BaMnWSnO6 (space group F-43m) / DFT-PBEsol / cell length a 8.055 Å / theoretical density 7.508 g/cm3 / mean nearest-neighbour (NN) spacing 2.133 Å
AgCu2Br3 (space group Cmcm, No. 63) / DFT-r2SCAN (remark: doubtful) / cell length a 9.665 Å
Ta3S2 (space group Aem2, No. 39), +3% biaxial strain in the (100) plane / DFT-PBE / cell length a 7.424 Å / lattice parameter b 17.91 Å / c lattice constant 5.817 Å / theoretical density 10.42 g/cm3 / mean nearest-neighbour (NN) spacing 2.508 Å / shortest S–neighbor distance in the first coordination shell 2.439 Å; vs lab value: Ta3S2 (Aem2): a = 7.478, b = 17.222, c = 5.605 Å (diffraction, on the paper's own axes)
NbV2WSi8 (space group Pmmm, No. 47), at 2 GPa / DFT-PBE / cell length a 3.184 Å / lattice parameter b 6.389 Å / c lattice constant 7.907 Å / theoretical density 6.229 g/cm3 / mean nearest-neighbour (NN) spacing 2.564 Å / shortest Si–neighbor distance in the first coordination shell 2.501 Å
CsCu2Br3 (space group Cmcm, No. 63), -2.4% biaxial strain in the (001) plane / DFT-PBE / cell length a 10.41 Å / lattice parameter b 13.39 Å / c lattice constant 5.442 Å / theoretical density 4.375 g/cm3 / mean nearest-neighbour (NN) spacing 2.669 Å / shortest Cs–neighbor distance in the first coordination shell 3.688 Å; vs lab value: CsCu2Br3 (Cmcm): a = 9.871, b = 12.348, c = 5.813 Å (diffraction, on the paper's own axes)
Ni2InBi (space group Pmn2_1, No. 31), +1.2% uniaxial strain along [010] / DFT-PBEsol / cell length a 3.968 Å / lattice parameter b 6.512 Å / c lattice constant 5.262 Å / theoretical density 10.78 g/cm3 / mean nearest-neighbour (NN) spacing 2.590 Å / shortest Ni–neighbor distance in the first coordination shell 2.509 Å
Ag9CuIn2Sn4 (space group Cm, No. 8), +1% uniaxial strain along [100] / DFT-PBEsol / cell length a 10.71 Å / lattice parameter b 9.610 Å / c lattice constant 5.915 Å / theoretical density 9.493 g/cm3 / mean nearest-neighbour (NN) spacing 2.853 Å / shortest Cu–neighbor distance in the first coordination shell 2.775 Å
zinc silicate phase II, -1% biaxial strain in the (001) plane / DFT-PBE / cell length a 7.051 Å / c lattice constant 6.605 Å / theoretical density 4.507 g/cm3 / mean nearest-neighbour (NN) spacing 1.748 Å / shortest O–neighbor distance in the first coordination shell 1.654 Å / maximum distance from O to its first-shell neighbors 1.654 Å; vs lab value: unstrained Zn2SiO4 (I-42d): a = 7.007, c = 6.464 Å (diffraction structure refinement); unstrained Zn2SiO4 (willemite, R-3): density = 4 g/cm³ (specific gravity of mineral)